First-principles data

- Sr4H5F3 (space group #215): LDA E_form -1.99 eV per atom
- Ti3ZnO (space group #194): HSE06 DOS near E_F (about ±0.2 eV) 0.571 states/eV per atom
- Ge6S5Se (space group #12): r2SCAN softest optical mode frequency at q = 0 (negative if unstable) -135.6 1/cm
- Cs2KCo3Se6 (space group #12), (100) plane strained biaxially by +1.2%: B1WC calculated minimum direct energy gap 1.813 eV
- BeCdSeTe (space group #25), (100) plane strained biaxially by +1%: HSE06 volume per atom 25.6 Å3/atom
- TaWAl2 (space group #6): PET-OMat-S (machine-learned potential) arithmetic mean of the Voigt and Reuss shear moduli 77.08 GPa, Hill-averaged Young's modulus 201.5 GPa, Poisson's ratio (Voigt–Reuss–Hill average) 0.307, polycrystalline longitudinal sound velocity 5.063 km/s, aggregate shear-wave velocity V_S 2.672 km/s, θ_D from elastic constants 352.2 K
- Ta2WN3 (space group #190): PBEsol bulk modulus B_0 334 GPa
- Hf3Rh6Zn2Ga (space group #71): PET-MAD-S 1.6 (machine-learned potential) volume per atom 15.1 Å3/atom
- Ti2Sn2Te3SSe4 (space group #1): HSE06 length of lattice vector a 6.782 Å, lattice constant b 6.955 Å, unit-cell parameter c 8.789 Å, ρ 4.355 g cm⁻³, mean NN distance 2.441 Å, shortest S–X distance (X in the first shell) 2.262 Å
- PS2 (space group C2): rVV10 calculated minimum direct energy gap 1.983 eV
- RbLiBr2 (space group Immm), +0.75% uniaxial strain along [100]: HSE06 calculated minimum direct energy gap 5.419 eV
- AgRhS2 (space group #166): optB88-vdW E_form -0.57 eV per atom
- LaSc4 (space group #139), [001] axis strained uniaxially by +2.4%: PBEsol volume per atom 25.8 Å3/atom
- HfRhAu2 (space group P4/mmm): r2SCAN E_form -0.49 eV per atom
- SrYInSnO6 (space group #146): HSE06 volume per atom 14.1 Å3/atom
- Cu2B2S3Se (space group #5), (001) plane strained biaxially by -1%: LDA calculated minimum direct energy gap 1.470 eV
- InGa2N2As (space group #44): PET-OMat-S (machine-learned potential) volume per atom 16.6 Å3/atom
- dibarium stannate (Ba2SnO4) (space group #70): SevenNet-l3i5 (machine-learned potential) volume per atom 20.9 Å3/atom; vs measured: Ba2SnO4 (I4/mmm): volume 16.17 Å³/atom (diffraction)
- BaMgIn3 (space group #119), (001) plane strained biaxially by +0.5%: r2SCAN-L DOS near E_F (about ±0.2 eV) 0.339 states/eV per atom, mean in-plane stress σ_∥ (positive = tensile) 0.396 GPa
- BeCu2GeSe4 (space group I-42m): vdW-DF3-opt2 volume per atom 20.4 Å3/atom
- PbSnSeTe (space group #38), (010) plane strained biaxially by +2%: r2SCAN+rVV10 volume per atom 30.9 Å3/atom
- Hf5Ta (space group #189): OFR2 E_form 0.09 eV per atom
- SrCaCdGa (space group #216): LDA volume per atom 26.2 Å3/atom
- InAg6Al (space group P-6m2): r2SCAN E_form -0.03 eV per atom
- RbLiSnCl6 (space group #149): DD-r2SCANH calculated minimum direct energy gap 6.757 eV
- La2AgAuIn2Ga4 (space group #5), (001) plane strained biaxially by +1.6%: PET-OMat-S (machine-learned potential) volume per atom 23.2 Å3/atom
- Ti3Se2S4 (space group #12): HSE06+D3(BJ) volume per atom 18.8 Å3/atom
- Hf2Nb2N3 (space group #139): MACE-MPA-0 (machine-learned potential) volume per atom 12.7 Å3/atom
- AlIn2Se2S2 (space group #12): r2SCAN DOS near E_F (about ±0.4 eV) 0.219 states/eV per atom, largest normal-mode wavenumber at the simulation cell's Brillouin-zone center 267.4 1/cm, mixing enthalpy with respect to C2/m In3Se2S2 and C2/m Al3Se2S2 39.95 meV/atom
- monoclinic ZrO2 (space group P21/c), -2.4% uniaxial strain along [010]: PBEsol E(ε) − E(0) 4.616 meV/atom, uniaxial tensile stress (negative in compression) -5.028 GPa
- RuPt5 (space group Cmmm): r2SCAN+rVV10 E_form 0.02 eV per atom
- CsBaBr3 (space group #140): r2SCAN average electron effective mass 0.40 m₀